cobalt carbide Co2C in Pnnm, No. 58 by MACE-MPA-0 (machine-learned potential) => volume 9.1 A^3/atom [observed: volume 9.38 Å³/atom (diffraction)]
yttrium niobium oxide Y3NbO7 in Cmcm, No. 63 by PBE => volume 13.4 A^3/atom
strontium silver nickel arsenide SrAgNiAs2 in I-4m2, No. 119 by PET-OMat-S (machine-learned potential) => volume 20.1 A^3/atom
TiNbMn2Fe2 in Cmc21 by PET-OMat-S (machine-learned potential) => volume 12.7 A^3/atom
Mn3Sn in P63/mmc by PBE => volume 13.9 A^3/atom [observed: volume 15.77 Å³/atom (diffraction)]
CoNi3 intermetallic in P63/mmc, No. 194 by PBEsol => volume 10.4 A^3/atom
copper indium tin oxide CuInSnO4 in Imma, No. 74 by LDA => volume 12.3 A^3/atom
cubic AgK2SbCl6 by PBE => volume 30.5 A^3/atom
WP in P-6m2 by PET-OMAD-S (machine-learned potential) => volume 14.2 A^3/atom [observed: WP (Pnma): volume 14.39 Å³/atom (diffraction)]
yttrium scandium oxide Y3ScO6 in R3, No. 146 by PBE => volume 14.0 A^3/atom
ordered In0.5Ga0.1Al0.4As0.2Sb0.8 in C2, No. 5 by PBEsol => volume 30.3 A^3/atom
copper vanadium selenide Cu3VSe4 in P-43m, No. 215 by PET-OMat-S (machine-learned potential) => volume 22.2 A^3/atom
epsilon-InSe in P-6m2, No. 187 by MACE-MPA-0+D3(BJ) (machine-learned potential) => volume 30.2 A^3/atom
TiGeSi2C2Sn2 in P3m1, No. 156 by r²SCAN => volume 18.7 A^3/atom
Sr4Ti2TaNbO12 in I4/mmm by MACE-MPA-0 (machine-learned potential) => volume 13.0 A^3/atom
MnPdTe2 in P-3m1 by MACE-MPA-0 (machine-learned potential) => volume 22.8 A^3/atom
ordered ZrSn0.5Si0.5O4 in I-4m2, No. 119 by rigid-ion Morse (force field) => volume 12.2 A^3/atom
Sc2TiSiO7 in Cm by rigid-ion Morse (force field) => volume 12.5 A^3/atom
ordered Si0.125Ge0.875 in P-43m, No. 215 by MACE-MPA-0 (machine-learned potential) => volume 22.9 A^3/atom
Hf3SSe5 in Cm, No. 8 by PBE+D3(BJ) => volume 23.9 A^3/atom
cerium hafnium oxide Ce3HfO8 in Pm-3m, No. 221 by PBEsol => volume 12.4 A^3/atom
ordered In0.25Ga0.75N in P-43m, No. 215 by PBEsol => volume 12.3 A^3/atom
AlInN2 in P-4m2 by PET-OMat-S+D3(BJ) (machine-learned potential) => volume 12.8 A^3/atom
wurtzite GaAs by MACE-MPA-0+D3(BJ) (machine-learned potential) => volume 22.9 A^3/atom [observed: GaAs (F-43m): volume 22.59 Å³/atom (diffraction)]
α-cristobalite SiO2 in P43212 by MACE-MPA-0 (machine-learned potential) => volume 15.5 A^3/atom [observed: volume 14.36 Å³/atom (301 K, diffraction)]
altaite (PbTe) by WC => volume 33.2 A^3/atom [observed: volume 33.90 Å³/atom (diffraction)]
lonsdaleite (C) in P63/mmc by non-SCC DFTB+LJ (tight binding) => volume 5.8 A^3/atom [observed: volume 5.56 Å³/atom (diffraction)]
alpha-cristobalite GeO2 by PBEsol => volume 14.9 A^3/atom [observed: GeO2 (P42/mnm): volume 9.26 Å³/atom (diffraction)]
ordered Sn0.25Si0.75 in P-4m2, No. 115 by rSCAN => volume 18.4 A^3/atom
ordered InP0.75As0.125Sb0.125 in Cm, No. 8 by AM05 => volume 27.4 A^3/atom
PbSnCl4 in R-3m by PET-OMat-S (machine-learned potential) => volume 28.7 A^3/atom
rutile HfO2 in P42/mnm, No. 136 by CHGNet 0.3.0 (machine-learned potential) => volume 12.7 A^3/atom [observed: HfO2 (P21/c): volume 11.53 Å³/atom (diffraction)]